HSE06 predicts that B5P3As2 [R3m, no. 160] (uniaxially strained by +3% along [0001], zero transverse strain) has a theoretical minimum direct band gap of 3.494 eV.

PBE0 predicts that Li2Cu2TeO6 [C2/m] has a theoretical minimum direct band gap of 4.810 eV and a largest local magnetic moment (spin contribution) of 0.733 μ_B.

GLLB-SC gives Ga4PAs3 [Amm2, no. 38] (+1.2% strain applied along the [100] axis) a theoretical minimum direct band gap of 0.897 eV. In the lab, Ga4PAs3 (alloy, F-43m) shows a band gap of 1.72 eV (film, photoluminescence).

PBE+D3(BJ) predicts that InGaSeTe [Cm, no. 8] (biaxial ε_∥ = -0.75%, (100) plane) has a theoretical minimum direct band gap of 0.282 eV.

HSE06@PBE predicts that K2BaSnO4 [C2/m] has a theoretical minimum direct band gap of 3.388 eV.

PBE+D3(BJ) predicts that a sheet of Cd2SnBr6 (on the lattice of Mg2SnBr6) has a theoretical minimum direct band gap of 2.887 eV.

HSE06 gives a 2D form of BiSbSTe2 a theoretical minimum direct band gap of 1.464 eV.

GW (G₀W₀@PBE) gives KNbSe3 [R3m] a theoretical minimum direct band gap of 1.568 eV.

HSE06 gives Ga3AlP3As [P3m1, no. 156] a theoretical minimum direct band gap of 1.816 eV.

PBE0 gives Mg2GeSiN4 [Pc, no. 7] (+1.5% strain applied along the [100] axis) a theoretical minimum direct band gap of 5.990 eV.

HSE06@PBE gives SnSiC2 [P-4m2, no. 115] (biaxial ε_∥ = +3%, (110) plane) a theoretical minimum direct band gap of 2.670 eV.

GW (G₀W₀@PBEsol) gives zinc-blende SiGe a theoretical minimum direct band gap of 2.418 eV.

optB88-vdW predicts that GeSi4 [R-3m, no. 166] (+1.5% strain applied along the [1-100] axis) has a theoretical minimum direct band gap of 1.085 eV.

PW91 predicts that zinc telluride has a theoretical minimum direct band gap of 1.077 eV. In the lab, it shows a band gap of 2.2 eV (sphalerite).

LDA gives Cd5HgS3Te3 [P3m1, no. 156] (biaxial ε_∥ = +2%, (11-20) plane) (remark: doubtful: the gap is so narrow that the bands may be crossed or inverted) a theoretical minimum direct band gap of 0.024 eV.

PBEsol+U predicts that ScYAl2O6 [I-42m, no. 121] has a theoretical minimum direct band gap of 2.989 eV.

GW (G₀W₀@LDA) gives InGaP2 [P3m1, no. 156] a theoretical minimum direct band gap of 1.279 eV. In experiments on InGaP2 (alloy, F-43m), the band gap is 1.9 eV (295 K).

PBE0 predicts that Al4PN3 [P-43m, no. 215] (remark: doubtful: the step to a band edge, which was taken from another method's bands, may not hold here) has a theoretical minimum direct band gap of 1.324 eV.

HSE06 gives a 2D form of ZrSSe (in-plane strain: +3%, biaxial) a theoretical minimum direct band gap of 2.138 eV.

PBE0 predicts that Mg2YPO6 [Cc, no. 9] (at the lattice parameters of Mg2YVO6) has a theoretical minimum direct band gap of 5.136 eV.

PBE0@PBE predicts that Sn3GeSi2N8 [Pm, no. 6] has a theoretical minimum direct band gap of 3.180 eV.

HSE06@PBE predicts that Ba2Hf7O16 [R-3, no. 148] has a theoretical minimum direct band gap of 6.102 eV.

LDA (VWN) predicts that a 2D form of CdPb3O4 (in-plane strain: +0.8%, biaxial) has a theoretical minimum direct band gap of 1.647 eV.

HSE06@PBE predicts that GeSi11 [Cm] (+3.6% biaxial strain in the (001) plane) has a theoretical minimum direct band gap of 1.160 eV.